First-principles data

CaZn2P2 [P-3m1], +3% uniaxial strain along [11-20] by r²SCAN → lowest zone-center optical phonon frequency (negative if imaginary) 89.73 cm^-1, average κ$_L$ at 300 K 5.819 W/m-K, lattice contribution to the thermal conductivity normal to the c axis at 300 K 6.384 W/m-K, c-axis lattice thermal conductivity at 300 K 4.690 W/m-K, isotopically pure lattice thermal conductivity κ$_{pure}$ at 300 K, averaged over x, y and z 5.992 W/m-K; vs measured: unstrained CaZn2P2 (P-3m1): thermal conductivity 3.3 W/(m K) (295 K, experimental lattice thermal conductivity)
LiZn$_2$GaO$_4$ [#121] by MACE-MPA-0 (machine-learned potential) → lowest zone-center optical phonon frequency (negative if imaginary) 147.6 cm^-1
MoCu$_3$ [#47] by PET-OMat-S (machine-learned potential) → lowest zone-center optical phonon frequency (negative if imaginary) 79.40 cm^-1
ScTaO$_4$ (scandium tantalate) [#119], -0.75% uniaxial strain along [001] by PET-OMAD-S (machine-learned potential) → lowest zone-center optical phonon frequency (negative if imaginary) 106.5 cm^-1, average κ$_L$ at 300 K 12.59 W/m-K, lattice contribution to the thermal conductivity normal to the c axis at 300 K 16.70 W/m-K, c-axis lattice thermal conductivity at 300 K 4.373 W/m-K, isotopically pure lattice thermal conductivity κ$_{pure}$ at 300 K, averaged over x, y and z 12.59 W/m-K